Ga₇Ti (Fm3̄m, #225), +1% biaxial strain parallel to (001) by HSEsol → computed band gap 0.0 eV
Al₂K₂IBr₅ (P1, #1), in the unit cell of K₂In₂IBr₅ by evGW0@r2SCAN → computed band gap 3.2 eV
C₆H₁₅Cl₃CuN₂O (Pna2₁, #33), under 1 GPa pressure by HSE06+D3(BJ) → computed band gap 3.3 eV
Hf3Ge2 (P4/mbm) by HSE03 → computed band gap 0.0 eV; vs observed: band gap 0 eV (metallic, no gap)